First-principles data

- platinum nickel germanide (PtNi$_3$Ge$_4$) (space group Pmc2$_1$), uniaxially strained by +4.5% along [100]: r2SCAN meta-GGA N(E) within ~0.4 eV of E$_F$ 0.309 states/eV per atom, tension-positive uniaxial stress 5.117 GPa
- ferberite (FeWO4) (space group P2/c), spins alternating (001) planes: DFT (PBEsol) (remark: doubtful: the average over energy may be far from the value at the Fermi level itself, and can even change the other way) N(E) within ~0.4 eV of E$_F$ 0.567 states/eV per atom
- La$_2$NiIn$_5$Ga$_5$ intermetallic (space group I$\bar{4}$m2), under biaxial strain of -1.6% in the (001) plane: r2SCAN meta-GGA N(E) within ~0.4 eV of E$_F$ 0.344 states/eV per atom
- cubic spinel V$_2$AlO$_4$, under +2.25% shear between [110] and [001]: DFT (PBE) N(E) within ~0.4 eV of E$_F$ 0.657 states/eV per atom, energy relative to the unstrained structure 1.111 meV per atom, stress in shear 1.567 GPa
- SbTaC2 (space group P3m1): DFT-LDA N(E) within ~0.4 eV of E$_F$ 0.262 states/eV per atom
- SnFeBa2O6 (space group Cmmm): DFT (PBE) N(E) within ~0.4 eV of E$_F$ 0.103 states/eV per atom, maximum local spin moment 3.373 μ_B, E − E(P4/mmm) -2.62 meV per atom
- W$_2$GeSiO$_8$ (space group P3m1): DFT (PBEsol) (remark: doubtful) N(E) within ~0.4 eV of E$_F$ 0.270 states/eV per atom
- TaNbN2 (space group P-6): LAK (remark: doubtful) N(E) within ~0.4 eV of E$_F$ 0.113 states/eV per atom
- hafnium zirconium nitride (HfZrN$_2$) (space group P$\bar{3}$m1), P$\bar{3}$m1-ordered, unlike-pair fraction 25%: WC N(E) within ~0.4 eV of E$_F$ 0.267 states/eV per atom
- Ta3V7C6 (space group P-62m): DFT (PBE) N(E) within ~0.4 eV of E$_F$ 0.565 states/eV per atom
- CoAgCuAl intermetallic (space group I$\bar{4}$m2), +2% biaxial strain parallel to (001), zero out-of-plane strain: DFT (PBEsol) N(E) within ~0.4 eV of E$_F$ 0.900 states/eV per atom, maximum local spin moment 1.084 μ_B, energy relative to the unstrained structure 9.364 meV per atom, average in-plane normal stress (+ tensile, − compressive) 5.539 GPa
- L10 NiPt (space group P4/mmm), spins alternating (001) planes: DFT-LDA N(E) within ~0.4 eV of E$_F$ 1.716 states/eV per atom, maximum local spin moment 0.001 μ_B [lab value: Ni0.5Pt0.5 (alloy, Fm-3m): ordered moment = 0.28 μB (for Ni, magnetic diffuse neutron scattering)]
- Ga$_2$B$_4$N$_3$P$_3$ (space group Cm): DFT (PBEsol) N(E) within ~0.4 eV of E$_F$ 0.090 states/eV per atom
- Al$_3$B$_5$As$_8$ (space group Pm): vdW-DF-cx N(E) within ~0.4 eV of E$_F$ 0.201 states/eV per atom
- Mo3ReS5Se3 (space group P3m1, No. 156), +1.6% (0001) biaxial strain: LAK (remark: doubtful) N(E) within ~0.4 eV of E$_F$ 0.150 states/eV per atom, DOS spin polarization near E$_F$ 59.80 %
- iron monoxide (FeO) (space group I$\bar{4}$m2): revPBE N(E) within ~0.4 eV of E$_F$ 1.152 states/eV per atom, maximum local spin moment 2.907 μ_B [lab value: FeO (Fm-3m): ordered moment = 4.03 μB (for Fe, for the composition Fe₀.₉₉O, at 8 K, by neutron diffraction, on a powder)]
- Be$_{12}$Ta intermetallic (space group I4/mmm): DFT-LDA N(E) within ~0.4 eV of E$_F$ 0.186 states/eV per atom
- tantalum tungsten molybdenum selenide (TaW$_2$MoSe$_8$) (space group Pmm2), under biaxial strain of +1% in the (010) plane: PBE+D3(BJ) (remark: doubtful) N(E) within ~0.4 eV of E$_F$ 0.255 states/eV per atom
- cobalt boride (Co$_4$B$_3$) (space group C2/c), at a pressure of 10 GPa: r2SCAN meta-GGA N(E) within ~0.4 eV of E$_F$ 0.772 states/eV per atom, DOS spin polarization near E$_F$ -52.22 %, maximum local spin moment 0.942 μ_B
- ReMo3S8 (space group Imm2): DFT-LDA N(E) within ~0.4 eV of E$_F$ 0.241 states/eV per atom
- Hf$_4$Mo$_3$C$_3$N$_4$ (space group I4mm): DFT (PBE) N(E) within ~0.4 eV of E$_F$ 0.531 states/eV per atom
- Ag$_9$In$_2$Sn intermetallic (space group P$\bar{3}$m1): r2SCAN meta-GGA N(E) within ~0.4 eV of E$_F$ 0.286 states/eV per atom
- vanadium(IV) selenide (VSe$_2$) (space group P$\bar{3}$m1), under biaxial strain of +2.25% in the (0001) plane: PBE+D3(BJ) N(E) within ~0.4 eV of E$_F$ 0.659 states/eV per atom, maximum local spin moment 0.622 μ_B, energy relative to the unstrained structure 6.925 meV per atom, average in-plane normal stress (+ tensile, − compressive) 2.602 GPa
- chromium phosphide (Cr$_3$P) (space group I$\bar{4}$), +1.5% biaxial strain parallel to (001), zero out-of-plane strain: DFT (PBE) (remark: doubtful: the average over energy may be far from the value at the Fermi level itself, and can even change the other way) N(E) within ~0.4 eV of E$_F$ 1.031 states/eV per atom